formula, symmetry, case, method, remark, result, experiment
Ag3Mo3O9(AsO4), P-1, -, HSE06 hybrid DFT, -, theoretical band gap 3.21 eV, -
Sc6MoO12, R-3, -, r2SCAN meta-GGA, -, lattice thermal conductivity in r2SCAN at 300 K in the best direction 5.77 W/(m K), -
Y3SbO7, Cmcm, -, Boltzmann equation in r²SCAN, -, "share of the lattice thermal conductivity that is tunnelling between modes at 300 K by the Boltzmann equation in r2SCAN 26.78 %; ratio of the lattice thermal conductivity in r2SCAN at 300 K in the best direction to that in the worst 1.7; lattice thermal conductivity in r2SCAN at 300 K in the worst direction 1.83 W/(m K); mean width of the phonons, as a share of their frequency, in r2SCAN at 300 K 7.6 %; mean lattice thermal conductivity at 300 K by the Boltzmann equation in r2SCAN 2.30 W/(m K)", -
Sc2Co, I4/mcm, -, r2SCAN meta-GGA, -, volume 18.7 Å³ per atom, volume 19.04 Å³/atom (diffraction)
Rb2HgSnTe4, I-42m, temperature: 300, Boltzmann equation in PBEsol, -, "mean lattice thermal conductivity at 300 K by the Boltzmann equation in PBEsol 0.55 W/(m K); lattice thermal conductivity in its worst direction at 300 K by the Boltzmann equation in PBEsol 0.41 W/(m K); ratio of the best direction's lattice thermal conductivity to the worst's at 300 K by the Boltzmann equation in PBEsol 2.02; mean width of the phonons, as a share of their frequency, at 300 K by the Boltzmann equation in PBEsol 4.75 %; share of the lattice thermal conductivity that is tunnelling between modes at 300 K by the Boltzmann equation in PBEsol 14.53 %", -
Pb3Mn5V2O16, P-3m1, -, r²SCAN+U, -, theoretical band gap 0.85 eV, -
Cu3TaSe2S2, Cmm2, -, r2SCAN meta-GGA, -, density 5.68 g/cm³; energy above competing phases -2 meV/atom; cohesive energy 4.49 eV/atom, -
Gd2MoO6, C2/c, -, r2SCAN meta-GGA, without scattering by spins, lattice thermal conductivity along a at 300 K by the Boltzmann equation in r2SCAN 2.43 W/(m K); lattice thermal conductivity along b at 300 K by the Boltzmann equation in r2SCAN 2.30 W/(m K); lattice thermal conductivity along c at 300 K by the Boltzmann equation in r2SCAN 3.15 W/(m K); mean lattice thermal conductivity with one isotope of each element at 300 K by the Boltzmann equation in r2SCAN 2.65 W/(m K); lattice thermal conductivity in its best direction at 300 K by the Boltzmann equation in r2SCAN 3.21 W/(m K), -
K4IrO4, C2/m, -, HSE06 hybrid DFT, -, theoretical least direct gap 2.44 eV, -
Y3In5O12, Ia-3d, -, r²SCANh, -, theoretical band gap 3.34 eV, -
Ti2Pd2Au, Cmcm, -, "r²SCAN, at 300 K with vibrations", -, volume at 300 K with vibrations by r2SCAN 16.08 Å³ per atom, -
B20 MnSi, P213, -, "r²SCAN, for the best-conducting or the mean polarisation", above a zero of ε1 at 0.35 eV that is too damped to count, energy of the lowest plasmon for the best-conducting or the mean polarisation 21.33 eV, -
K2Pb2Ti2O7, P-3, -, r2SCAN meta-GGA, -, theoretical least direct gap 3.78 eV, -
ZnGa2S4 (zinc thiogallate), P-42m, -, "derived from AMSET without the carriers' screening of phonons (r²SCAN's bands fitted to HSE06's, with spin-orbit coupling), and from the phonons' Boltzmann equation (r²SCAN)", -, peak figure of merit with electrons at 600 K for the lattice scaled from 300 K 0.028, -
Al4As2O9, Pbam, "temperature: 300, mass of: As, mass: 209.0", "Boltzmann equation in r²SCAN, with As's mass set to 209", -, "share of the lattice thermal conductivity that is tunnelling between modes at 300 K by the Boltzmann equation in r2SCAN, with one element's mass changed 2.98 %; share of the heat-carrying phonons' scattering that is by four-phonon collisions at 300 K by the Boltzmann equation in r2SCAN, with one element's mass changed 2.5 %; free path beyond which half of the heat is carried at 300 K by the Boltzmann equation in r2SCAN, with one element's mass changed 184.8 nm; lattice thermal conductivity along a at 300 K by the Boltzmann equation in r2SCAN, with one element's mass changed 12.71 W/(m K); lattice thermal conductivity along b at 300 K by the Boltzmann equation in r2SCAN, with one element's mass changed 15.11 W/(m K); lattice thermal conductivity along c at 300 K by the Boltzmann equation in r2SCAN, with one element's mass changed 19.99 W/(m K)", -
CaFeO4 (calcium ferrate(VI)), P2/c, -, r2SCAN meta-GGA, -, density 3.84 g/cm³; energy above competing phases 190 meV/atom; cohesive energy 4.72 eV/atom, -
Ca2PtN2, I4/mmm, -, r2SCAN meta-GGA, -, net magnetic moment 0.00 μB per atom, -
NiAuGe2, P-3m1, -, "the Boltzmann equation for a metal (r²SCAN, scaled by Ziman's formula, with PBEsol's spin-orbit correction)", -, "phonon-limited resistivity at 77 K by Ziman's formula in r2SCAN, with any correction for spin-orbit coupling 4.30 μΩ cm", -
Au2InGa2, P-3m1, -, r²SCAN+rVV10, -, density 10.67 g/cm³; energy above competing phases 79 meV/atom; cohesive energy 3.44 eV/atom; states at Fermi level 0.33 per eV per atom, -
Hf7TiO16, P1, -, Boltzmann equation in r²SCAN, -, "share of the lattice thermal conductivity that is tunnelling between modes at 300 K by the Boltzmann equation in r2SCAN 14.00 %; ratio of the best direction's lattice thermal conductivity to the worst's at 300 K by the Boltzmann equation in r2SCAN 1.39; lattice thermal conductivity in its worst direction at 300 K by the Boltzmann equation in r2SCAN 3.94 W/(m K); mean width of the phonons, as a share of their frequency, in r2SCAN at 300 K 2.3 %; mean lattice thermal conductivity in r2SCAN at 300 K 4.64 W/(m K)", -
pyrite-type copper disulfide, -, (100) slab, r2SCAN meta-GGA, -, work function 5.31 eV, -
chalcopyrite AgGaS2, I-42d, -, DD-r²SCANH with spin-orbit coupling, -, excess of the least direct gap over the band gap by DD-r2SCANH 0.00 eV, -
alpha-boron oxide, P3121, -, "HSE06, without spin-orbit coupling", -, theoretical band gap in the photodiode 8.46 eV, -
ScNbGe, P4/nmm, ISPIN = 1, r2SCAN meta-GGA, -, density 6.14 g/cm³; cohesive energy 5.49 eV/atom; states at Fermi level 1.187 per eV per atom, -